As measured, unstrained CaMoO4 (tetragonal scheelite, I41/a) has a band gap of 3.79 eV (powder, UV-vis diffuse reflectance). At the HSE06 level, scheelite-type calcium molybdate (space group I41/a) (under biaxial strain of -0.8% in the (100) plane) shows a calculated electronic band gap of 5.02 eV.
According to DD-RSH-CAM, Mg5ZnSe4Te2 (space group P3m1) has a calculated electronic band gap of 2.29 eV.